First-principles data

[HSE12s] Ta2MoN3 (tantalum molybdenum nitride) (#155): theoretical VBM–CBM gap = 0.00 eV
[HSE] K3Na2AgTe3 (potassium sodium silver telluride) (#38): theoretical VBM–CBM gap = 1.93 eV
[r²SCAN] V2Ti2CN (#6): theoretical VBM–CBM gap = 0.00 eV
[rev-vdW-DF2] YAgS2 (yttrium silver sulfide) (#10): theoretical VBM–CBM gap = 1.89 eV
[HSE] Pt2Cu (C2/c), on the lattice of Al2Cu: theoretical VBM–CBM gap = 0.00 eV
[GGA-PBEsol] intermetallic CoPdAg2In (#156), +2.4% (0001) biaxial strain, out-of-plane dimension fixed: theoretical VBM–CBM gap = 0.00 eV
[HSE] Lu2HfC2 (Immm): theoretical VBM–CBM gap = 0.00 eV
[r²SCAN] GaAlB2Sb4 (Cm): theoretical VBM–CBM gap = 0.33 eV
[N12-SX] Ca2IrH5 (calcium iridium hydride) (#107): theoretical VBM–CBM gap = 1.64 eV
[LDA] B2 MnPd (Pm-3m), +1% biaxial strain in the (110) plane (remark: not the ground state): theoretical VBM–CBM gap = 0.00 eV [experimental value: unstrained MnPd (P4/mmm): band gap 0 eV (metallic, no gap)]
[DD-RSH-CAM] KBiTe2 (potassium bismuth telluride) (#160), P = 3 GPa: theoretical VBM–CBM gap = 1.66 eV
[vdW-DF-cx] N (nitrogen) (#15), under uniaxial strain of -2% in the [001] direction: theoretical VBM–CBM gap = 7.24 eV [experimental value: N2 (Pa-3): optical gap 8.5 eV (film, 6 K, VUV absorption)]
[HSE] Hf2SbS (#160): theoretical VBM–CBM gap = 0.00 eV
[LDA] MgTe (F-43m): theoretical VBM–CBM gap = 2.19 eV [experimental value: band gap 3.5 eV (quoted in the Experimental column of Table 1)]
[HSE] BaBi2Al2O7 (barium bismuth aluminum oxide) (#155), +1.5% (0001) biaxial strain, out-of-plane dimension fixed: theoretical VBM–CBM gap = 4.71 eV
[HSE] Mg2Cd2Sn2Se5S (Cm): theoretical VBM–CBM gap = 0.70 eV
[r²SCAN] Na2Cu2ZrSe4 (sodium copper zirconium selenide) (#12): theoretical VBM–CBM gap = 0.00 eV
[SOGGA] V2CuC (vanadium copper carbide) (#160), at the lattice parameters of V2RhC: theoretical VBM–CBM gap = 0.00 eV
[DD-r²SCANH] RbHI2 (#140): theoretical VBM–CBM gap = 6.05 eV
[GGA-PBEsol] ScLiSe2 (P-3m1): theoretical VBM–CBM gap = 0.84 eV
[LDA (VWN)] BrCl (bromine monochloride) (#63): theoretical VBM–CBM gap = 1.75 eV
[WC] Ti2TaNbN4 (titanium tantalum niobium nitride) (#156): theoretical VBM–CBM gap = 0.00 eV
[HSE12s] Ba2Br5 (Ibam), -2.25% biaxial strain in the (001) plane, other dimensions held: theoretical VBM–CBM gap = 0.00 eV
[HSEsol] intermetallic SrRhZnAl2 (#107): theoretical VBM–CBM gap = 0.00 eV
[DD-r²SCANH] Ra2AsI (#166), -3% [11-20] uniaxial strain, lateral dimensions fixed: theoretical VBM–CBM gap = 2.29 eV
[HISS] ordered PbSi0.25Ge0.75 (#160), at the lattice parameters of Sn4SiGe3: theoretical VBM–CBM gap = 0.00 eV
[WC] ordered Mg0.5Hg0.5O (#166): theoretical VBM–CBM gap = 1.91 eV
[HSE12s] Zr2SnN (zirconium tin nitride) (#160): theoretical VBM–CBM gap = 0.00 eV
[RS-DDH] Li2SnI6 (lithium tin iodide) (#148): theoretical VBM–CBM gap = 2.40 eV
[DD-RSH-CAM] Cs2SeI4 (#139), +3% (001) biaxial strain, out-of-plane dimension fixed: theoretical VBM–CBM gap = 3.78 eV
[evGW0@r²SCAN] CdMgZnTe3 (Cc): theoretical VBM–CBM gap = 2.65 eV
[r²SCAN+SOC] ordered PbS0.75Se0.25 (#139) (remark: doubtful: the gap is so narrow that the bands may be crossed or inverted): theoretical VBM–CBM gap = 0.07 eV